DFT results

Q: What does r2SCAN give for chalcopyrite CdSiAs2 (I-42d)?
A: The volume is 23.9 Å³ per atom.

Task: estimate the r2SCAN result for Sr2CoAl3O8 (#4).
Answer: net moment 0.28 μB per atom

Task: estimate the r2SCAN result for CsRbPtI6 (F-43m) (-1.6% biaxial strain in the (111) plane).
Answer: energy relative to the unstrained cell 1.867 meV/atom and mean in-plane stress, positive in tension -0.448 GPa

When ZrSiO4 (zircon, I41/amd) is measured, the density is 4.65 g/cm³ (specific gravity).
Q: What does PBEsol give for ZrSiO4 (#125)?
A: The density is 5.239 g/cm³, the mean distance to the nearest neighbour is 1.759 Å, the lattice constant a is 5.072 Å, the lattice constant c is 4.517 Å and the mean distance from the Si site to its 4 nearest neighbours is 1.671 Å.

Q: What does PET-OMat-S (machine-learned potential) give for TiWO5 (#107)?
A: The lowest optical phonon at the zone centre (negative if imaginary) is -177.7 cm⁻¹.

Q: What does PET-OMat-S+D3(BJ) (machine-learned potential) give for CdPbSeTe (#25) (on the lattice of CdHgSeTe)?
A: The lowest optical phonon at the zone centre (negative if imaginary) is -47.99 cm⁻¹.

Experiment gives GaP (F-43m) a bulk modulus of 89.3 GPa.
Q: What does r2SCAN give for zinc blende GaP?
A: The bulk modulus is 89 GPa.

When AlAs (F-43m) is measured, the volume is 22.67 Å³/atom (diffraction).
Q: What does PET-OMAD-S+D3(BJ) (machine-learned potential) give for B3 AlAs?
A: The volume is 22.2 Å³ per atom.